As measured, PuNi2 (Fd-3m) has a volume of 15.29 Å³/atom (diffraction). At the rMS-RPBEl level, C15 PuNi2 (Fd-3m) shows a cell volume per atom of 14.3 Å³ per atom.
According to GGA-PBEsol, B2 MoW (Pm-3m) has a cell volume per atom of 15.5 Å³ per atom.
At the r²SCAN level, Nb3Co8Pt (P3m1) (at 12 GPa) shows a cell volume per atom of 12.1 Å³ per atom.
As measured, unstrained C4H5NO4S (P-1) has a volume of 10.29 Å³/atom (150 K, diffraction). According to PET-MAD-S 1.6+D3(BJ) (machine-learned potential), C4H5NO4S (P-1) ((100)-plane biaxial strain: +2%) has a cell volume per atom of 10.1 Å³ per atom.
At the PET-OMat-S (machine-learned potential) level, Ru7Co (Fm-3m) ((001)-plane biaxial strain: +0.8%) shows a cell volume per atom of 13.5 Å³ per atom.
At the r²SCAN level, Sc3Cu4 (I4/mmm) ((001)-plane biaxial strain: -1.6%) shows a cell volume per atom of 16.1 Å³ per atom.
At the GGA-PBEsol level, Pb2MnMoO6 (I4/m) shows a cell volume per atom of 12.3 Å³ per atom.
At the PET-OMat-S (machine-learned potential) level, B3NP2 (P3m1) shows a cell volume per atom of 9.8 Å³ per atom.